Calculated properties

Calculations on TlGeI3 in R-3 with r2SCAN yield a volume of 45 Å^3/atom.

Calculations on HfIrCoIn in No. 44 with r2SCAN yield a volume of 16 Å^3/atom.

Calculations on WGe2 (tungsten digermanide) in No. 139 (+1% (001) biaxial strain) with HSE06 yield a volume of 15 Å^3/atom.

Calculations on Au4PdIn in C2/m with PBEsol yield a volume of 17 Å^3/atom.

Calculations on CoNiGe2 in Pmc21 with r²SCAN+rVV10 yield a volume of 13 Å^3/atom.

Calculations on TaVMn4Ga2 in No. 139 with r²SCAN+rVV10 (remark: doubtful) yield a volume of 14 Å^3/atom.

Calculations on Co3Cu in No. 71 with EAM (force field) yield a volume of 11 Å^3/atom.

Calculations on PbZn3TeSe3 in No. 6 with PBEsol yield a volume of 26 Å^3/atom.

Calculations on BaAu2GaGe in No. 119 (-2.25% (110) biaxial strain) with PBEsol yield a volume of 22 Å^3/atom.

In the lab, SnSe (Fm-3m) shows a volume of 27.27 Å³/atom (diffraction). Calculations on α-SnSe in Pnma with rVV10 yield a volume of 29 Å^3/atom.

With PBEsol, we obtain for Sr4Ti3O10 in I4/mmm a volume of 12 Å^3/atom.

Calculations on Mg4CuAg in No. 123 with HSE06 yield a volume of 19 Å^3/atom.

In the lab, ZrP (Fm-3m) shows a volume of 18.30 Å³/atom (diffraction). Calculations on ZrP in Fm-3m with PBEsol yield a volume of 18 Å^3/atom.

Experimentally, Cs2TeBr6 (Fm-3m) has a volume of 35.85 Å³/atom (diffraction). With mBEEF, we obtain for vacancy-ordered double perovskite Cs2TeBr6 in Fm-3m a volume of 40 Å^3/atom.

With PBE0, we obtain for Ca3SnF2 in No. 63 a volume of 23 Å^3/atom.

Calculations on RbAlSbH in No. 156 with PBEsol yield a volume of 26 Å^3/atom.